DFT results

Q: What does r²SCAN give for the (0001) surface of Ti2W2B4C3 in R-3m?
A: The specific surface energy is 3.80 J/m².

Q: What does r2SCAN+rVV10 give for YPS₄ in #142?
A: The atomic volume is 22.5 A^3/atom.
In the lab, it shows a volume of 22.47 Å³/atom (diffraction).

Task: estimate the r²SCAN result for a (103)-oriented ordered Ta₀.₅Nb₀.₅ surface in #129.
Answer: specific surface energy 2.46 J/m²

Q: What does r²SCAN give for the (102) surface of BiTh2O2 in I4/mmm?
A: The work function is 2.81 eV.

Task: estimate the HSE result for MgRe₂N₄ in #164.
Answer: calculated electronic band gap 0.00 eV

Q: What does r²SCAN give for a (301̄)-oriented Sc₂Hf₃Pt₃Cu₂Sn₅ surface in #5?
A: The specific surface energy is 1.79 J/m².

Q: What does r²SCAN give for Sc₄SiON₂ in #194?
A: The atomic volume is 13.0 A^3/atom.

Q: What does r2SCAN+rVV10 give for Mo₁₅Sn₂Bi₂ in #123?
A: The E_f is 0.02 eV atom⁻¹.

Q: What does r²SCAN give for Ac₄Ti₃O₁₂ in #148?
A: The E_f is -3.65 eV atom⁻¹.

Q: What does r²SCAN give for a (0001)-oriented PbMgCl₆ surface in #163?
A: The specific surface energy is 0.02 J/m².

Q: What does r²SCAN give for Pt₃Si in #63?
A: The mass density is 16.52 g/cm^3, the energy relative to competing phases is 0 meV atom⁻¹, the crystal binding energy relative to isolated atoms is 6.01 eV atom⁻¹ and the density of states at the Fermi energy is 0.36 per eV per atom.
In experiments on Pt3Si (α, low-temperature, GePt3 type, C2/m), the density is 17.56 g/cm³.

Q: What does r2SCAN+rVV10 give for W₃TeSe₅ in #36?
A: The atomic volume is 21.6 A^3/atom.